PET-OMat-S+D3(BJ) (machine-learned potential) gives InGaS2 [P-6m2] (remark: without LO-TO splitting) a highest zone-center phonon of 330 cm⁻¹.

PET-OMat-S+D3(BJ) (machine-learned potential) gives MgZn2SeTe2 [Imm2] (-2.4% biaxial strain in the (001) plane) an energy relative to the unstrained cell of 5.707 meV/atom and a mean in-plane stress, positive in tension of -1.413 GPa.

PBE predicts that strontium titanium zirconium selenide (Sr₂TiZrSe₆) [#123] (remark: doubtful: it includes the strain energy of another functional's geometry) has a formation energy of -1.32 eV per atom.

PBEsol gives lutetium barium copper oxide (LuBa₂Cu₃O₆) [#123] (-2.4% equibiaxial strain in (001)) a volume of 13.9 Å³ per atom. Experimentally, unstrained LuBa2Cu3O6 (P4/mmm) has a volume of 14.55 Å³/atom (diffraction).